DFT results

r²SCAN run on Sc2HfNi2Ge3 [Cmcm, No. 63] finished: mass density = 7.74 g cm⁻³, energy relative to the most stable decomposition products = 39 meV/atom, atomisation energy per atom = 5.22 eV per atom, D(E_F) = 0.62 per eV per atom
r²SCAN run on Mg6SbP2 [Immm, No. 71] finished: mass density = 2.66 g cm⁻³, energy relative to the most stable decomposition products = 304 meV/atom, atomisation energy per atom = 2.47 eV per atom, D(E_F) = 0.34 per eV per atom
r²SCAN+rVV10 run on TiGe [Pnma, No. 62], treated as non-magnetic finished: atomic volume = 15.8 Å3/atom
HSE run on BaSiN2 [Cmce, No. 64] finished: computed minimum direct energy gap = 4.28 eV [measured: band gap 4.1 eV (powder, diffuse reflectance)]
r²SCAN+rVV10, from the Fermi surface run on Ca2PtZnGe2 [P-6m2, No. 187] finished: average plasma frequency = 4.38 eV
r²SCAN run on Zr5Sb3As [P63/mcm] finished: atomic volume = 21.3 Å3/atom
r²SCAN run on CaZrN2 [R-3m, No. 166] finished: E_form = -1.77 eV per atom
r²SCAN+rVV10 run on YCuAs2 [P4/nmm, No. 129] finished: free-carrier plasma frequency along the direction where it is highest = 6.63 eV, middle plasma frequency divided by the lowest = 5.4
GGA-PBEsol run on AcB6 [Pm-3m] finished: resistivity ρ at 300 K = 4.9 μΩ cm
GGA-PBE run on Fe3Rh2Ga [P-3m1, No. 164] finished: smallest principal plasma frequency = 3.74 eV, free-carrier plasma frequency along the direction where it is highest = 4.08 eV, rms electron velocity at the Fermi level = 5.87 10⁵ m/s, ρλ = 20.8 10⁻¹⁶ Ω m², resistivity times electron mean free path along the axis where the product is smallest = 20.1 10⁻¹⁶ Ω m², ρλ along the worst axis = 22.2 10⁻¹⁶ Ω m²
r²SCAN+rVV10 run on Ba2SrI6 [P-62m, No. 189] (remark: without LO-TO splitting) finished: maximum zone-center phonon frequency (no LO-TO splitting) = 119 cm-1
r²SCAN run on TbAgTe2 [P-421m, No. 113] (remark: 4f moments left out) finished: net magnetic moment μ = 0.00 μB/atom
r²SCAN run on rhombohedral perovskite mercury titanate [R3c, No. 161] finished: electronic contribution to the dielectric constant = 7.00, frequency of the lowest Γ-point optical mode = 65 cm-1, highest phonon frequency at Γ with the non-analytical term correction = 768 cm-1
G₀W₀@r²SCAN run on gamma-gallium selenide [R3m, No. 160], start: r²SCAN finished: lowest direct r2SCAN+G0W0 bandgap = 2.05 eV, difference between the direct and fundamental band gaps (G0W0 from r2SCAN) = 0.00 eV [measured: band gap 2.1 eV (Photoluminescence)]
HSE run on hexagonal cadmium hydroxide finished: computed band gap = 3.43 eV [measured: Cd(OH)2 (P-3m1): band gap 4.45 eV (nanostructure, 40 nm, optical absorption)]
a learned potential, Reuss's bound at 300 K, on a structure that the potential relaxed and DFT didn't run on Sc2Zr3Sn3B [P63/mcm] finished: K_R (300 K, MLIP) = 102.8 GPa
r²SCAN run on CoFeO4 [Cmmm, No. 65] finished: E_form = -1.24 eV per atom
GGA-PBEsol run on LaAl2Si2 [P-3m1, No. 164] finished: net magnetic moment μ = 0.00 μB/atom
r²SCAN with independent particles and G0W0's gap, where absorption reaches 1 per μm run on ordered K2Se0.5S0.5 [P4/mmm, No. 123], gap: G0W0, wavelength: 589, thickness: 500 finished: photon energy at which the absorption coefficient reaches 1 μm⁻¹ = 4.35 eV
r²SCAN run on ScInS2Cl2 [Pmmn, No. 59] finished: E_form = -1.67 eV per atom
r²SCAN run on WPO4N [Pmc21, No. 26] finished: mass density = 5.28 g cm⁻³, energy relative to the most stable decomposition products = 85 meV/atom, atomisation energy per atom = 5.77 eV per atom
r²SCAN+U+rVV10 run on Rb2MnCrBr6 [I4/m, No. 87] finished: largest atomic magnetic moment = 4.50 Bohr magnetons, magnetization = 0.00 T, magnetic energy difference ΔE = E_other − E_FM (lowest-energy other order) = -3 meV per magnetic atom
r²SCAN run on NaMgBO3 [C2/c, No. 15] finished: atomic volume = 9.9 Å3/atom [measured: volume 10.02 Å³/atom (295 K, diffraction)]
r²SCAN, for the best-conducting or the mean polarisation run on CaTl2Sn [P4/mmm] finished: energy of the lowest-lying plasmon mode for the most conducting or the mean polarization = 11.21 eV
r²SCAN+rVV10 run on La7Sn2Sb5 [I4/mmm, No. 139] finished: net magnetic moment μ = 0.00 μB/atom
HSE run on Sr2LuSbO6 [Fm-3m, No. 225] finished: computed band gap = 5.43 eV
r²SCAN run on Cu3Zr5Te12 [P2/m] finished: mass density = 6.05 g cm⁻³, energy relative to the most stable decomposition products = 53 meV/atom, atomisation energy per atom = 4.15 eV per atom, D(E_F) = 0.20 per eV per atom
r²SCAN+rVV10 run on Cs2Pb2O3 [I213, No. 199] finished: net magnetic moment μ = 0.00 μB/atom
HSE run on Cu2AlRhO4 [C2/m, No. 12] finished: computed minimum direct energy gap = 3.09 eV
r²SCAN+rVV10, harmonic run on orthorhombic zinc germanium nitride, element: Ge finished: square root of the one-axis MSD of germanium atoms at 298 K from vdW-corrected r²SCAN = 0.054 angstrom
HSE06+D3 run on BiSI (bismuth sulfoiodide) [P3m1, No. 156] finished: computed minimum direct energy gap = 2.53 eV, mass density = 6.63 g cm⁻³, energy relative to the most stable decomposition products = 62 meV/atom [measured: BiSI (Pnma): smallest direct gap 1.63 eV (room-temperature photoluminescence peak); BiSI (paraelectric phase I, Pnma): density 6.6 g/cm³]
r²SCAN+D4 run on 1T-zirconium diselenide [P-3m1, No. 164] finished: mass density = 5.29 g cm⁻³, energy relative to the most stable decomposition products = -134 meV/atom [measured: density 5.47 g/cm³]